Within r2SCAN+U, FeGe2LaO7 [P3121] is found to have a density ρ of 4.93 g cm⁻³. Within DFT-HSE06, Al2Fe3Si3 [P-1] is found to have a calculated minimum vertical gap between the valence and conduction bands of 1.16 eV. In the lab, it shows a band gap of 0.18 eV (polycrystal, Arrhenius plot of resistivity). Within DD-r2SCANH with spin-orbit coupling, F6MgZr [R-3] is found to have a calculated band gap of 13.47 eV. Al4Mn7Ni5 [P-43m] was studied in DFT-r2SCAN, where its calculated band gap equals 0.00 eV.